| crystal | space group | case | method | remark | highest optical phonon frequency at Γ [cm^-1] | expt. |
|---|---|---|---|---|---|---|
| monoclinic Cs2FrI3F6 | C2/m, #12 | - | PBEsol | without LO-TO splitting | 447 | - |
| trigonal Zn5CaTe6 | P3m1, #156 | - | r2SCAN | without LO-TO splitting | 247 | - |
| orthorhombic NiV2 | Fmmm, #69 | under biaxial strain of +2% in the (010) plane, other dimensions fixed | PET-OMat-S (machine-learned potential) | without LO-TO splitting | 255 | - |
| tetragonal NbTiHf2N | P4/mmm, #123 | - | SevenNet-0 (machine-learned potential) | without LO-TO splitting | 410 | - |
| trigonal ordered Hf0.5Ti1.5SiC3 | P3m1, #156 | +0.75% isotropic strain within the (0001) plane | PBEsol | without LO-TO splitting | 787 | - |
| orthorhombic Ga2InP3 | Cmc2_1, #36 | under biaxial strain of +2.4% in the (100) plane, other dimensions fixed | r2SCAN | without LO-TO splitting | 358 | - |
| orthorhombic TiTaSi | Cmcm, #63 | - | PBEsol | without LO-TO splitting | 468 | - |
| monoclinic SnSTe | C2/m, #12 | under biaxial strain of +1.6% in the (100) plane, other dimensions fixed | rev-vdW-DF2 | without LO-TO splitting | 253 | - |
| tetragonal YLa2Mg | P4mm, #99 | - | MACE-MPA-0 (machine-learned potential) | without LO-TO splitting | 197 | - |
| half-Heusler HfIrSb | F-43m | - | LDA | without LO-TO splitting | 188 | - |
| tetragonal AlNi6Zr | P4/mmm, #123 | - | PBEsol | without LO-TO splitting | 337 | - |
| monoclinic LiAsF6 | C2/m, #12 | - | r2SCAN | without LO-TO splitting | 692 | LiAsF6 (R-3): highest zone-centre phonon 712 cm⁻¹ (powder, infrared absorption) |
| tetragonal ordered Cs0.5K0.5InPb | P4mm, #99 | - | r2SCAN | without LO-TO splitting | 127 | - |
| hexagonal GaTe | P63/mmc | +3.6% shear strain between [11-20] and [1-100] | r2SCAN+D3(BJ) | without LO-TO splitting | 288 | GaTe (P63/mmc): highest zone-centre phonon 287.3 cm⁻¹ (film, 9 nm, Raman) |
| rhombohedral Lu2MgGeO6 | R3, #146 | lattice fixed to that of MgIn2GeO6 | PBEsol | without LO-TO splitting | 667 | - |
| trigonal SnZr2S2Se4 | P3m1, #156 | under uniaxial strain of +2.4% in the [11-20] direction | rVV10 | without LO-TO splitting | 298 | - |
| orthorhombic AlGa2Mn3 | Cmmm, #65 | +3% shear deformation between [010] and [001] | PBEsol | without LO-TO splitting | 339 | - |
| PtNi5 | P-6m2 | -0.75% biaxial strain in the (0001) plane | PBEsol | without LO-TO splitting | 296 | - |
| orthorhombic CoCrNb | Imma, #74 | P = 6 GPa | HSE06 | without LO-TO splitting | 344 | - |
| rhombohedral ordered Sn0.25Ge0.125Si0.625 | R3m, #160 | - | PBEsol | without LO-TO splitting | 459 | - |
| trigonal SnTiScN | P-3m1, #164 | - | PBEsol | without LO-TO splitting | 569 | - |
| InB4NP4 | R3m | on the lattice of InB4NAs4 | r2SCAN | without LO-TO splitting | 868 | - |
| tetragonal BAl4As4Sb | I-4m2, #119 | +1.5% shear deformation between [100] and [001] | PET-OMAD-S+D3(BJ) (machine-learned potential) | without LO-TO splitting | 560 | - |
| Ga2AlAsTe3 | Cm | - | LDA | without LO-TO splitting | 360 | - |